How well do first-principles methods describe C4H3F2N (Pbca)?

Volume
- calculated, vdW-DF3-opt1: 9.724 Å³/atom
- calculated, DFT-LDA: 9.175 Å³/atom
- calculated, rVV10: 10.02 Å³/atom
- calculated, PET-OMat-S+D3(BJ) (machine-learned potential): 11.06 Å³/atom
- experiment: 10.40 Å³/atom (120 K, diffraction)